Calculated properties

r2SCAN+U gives Li5Co2MnO8 (space group P-1) a highest magnetic moment on any atom of 2.50 μ_B and a Js of 0.00 T.

r2SCAN+U predicts that Mn2V3O8 (space group C2/m) has a highest magnetic moment on any atom of 4.16 μ_B, a Js of 1.06 T and an energy advantage of parallel spin alignment over the best alternative arrangement of 3.7 meV per magnetic atom.

r2SCAN meta-GGA predicts that Co2InTe3 (space group I-4m2) has a highest magnetic moment on any atom of 2.05 μ_B, a Js of 0.00 T, an abs(P(EF)) of 0.0 % and an energy advantage of parallel spin alignment over the best alternative arrangement of -67.7 meV per magnetic atom.

r2SCAN+U gives MgCoMnF6 (space group Cmm2) a highest magnetic moment on any atom of 4.23 μ_B, a Js of 0.00 T and an energy advantage of parallel spin alignment over the best alternative arrangement of -13 meV per magnetic atom.

r2SCAN meta-GGA predicts that Ta3Fe5B2 (space group P4/mbm) (remark: the magnetic order is undecided) has a highest magnetic moment on any atom of 0.97 μ_B, a Js of 0.04 T, an abs(P(EF)) of 9 % and an energy advantage of parallel spin alignment over the best alternative arrangement of -31 meV per magnetic atom.

r2SCAN+U predicts that Cs2Rb2NiO5 (space group P-1) (remark: the magnetic order is undecided) has a highest magnetic moment on any atom of 0.83 μ_B, a Js of 0.05 T and an energy advantage of parallel spin alignment over the best alternative arrangement of 0.0 meV per magnetic atom.

r2SCAN+U predicts that KNiFeF6 (space group Pmmm) has a highest magnetic moment on any atom of 4.06 μ_B, a Js of 0.00 T and an energy advantage of parallel spin alignment over the best alternative arrangement of -105 meV per magnetic atom.

r2SCAN+U gives CoMnFe4O8 (space group F-43m) a highest magnetic moment on any atom of 3.99 μ_B, a Js of 0.91 T and an energy advantage of parallel spin alignment over the best alternative arrangement of -136 meV per magnetic atom. When Co0.5Mn0.5Fe2O4 (Fd-3m) is measured, the saturation moment per atom is 0.53 μB (nanostructure, 4.2 K, VSM to 12 T).

r2SCAN+U predicts that manganese(II) bromide (MnBr2) (space group R3m) has a highest magnetic moment on any atom of 4.51 μ_B, a Js of 0.34 T and an energy advantage of parallel spin alignment over the best alternative arrangement of -11 meV per magnetic atom. When MnBr2 (CdI2 type, P-3m1) is measured, the ordered moment is 5 μB (for Mn).

r2SCAN+U predicts that LiMoO3 (space group Cc) (remark: the magnetic order is undecided) has a highest magnetic moment on any atom of 0.49 μ_B, a Js of 0.00 T and an energy advantage of parallel spin alignment over the best alternative arrangement of 0.0 meV per magnetic atom.

r2SCAN+U gives NaMnCl3 (space group I-4) a highest magnetic moment on any atom of 4.47 μ_B, a Js of 0.00 T and an energy advantage of parallel spin alignment over the best alternative arrangement of -20 meV per magnetic atom.

r2SCAN meta-GGA gives K2Ag2F9 (space group C2/m) a highest magnetic moment on any atom of 0.38 μ_B, a Js of 0.00 T and an energy advantage of parallel spin alignment over the best alternative arrangement of -2 meV per magnetic atom.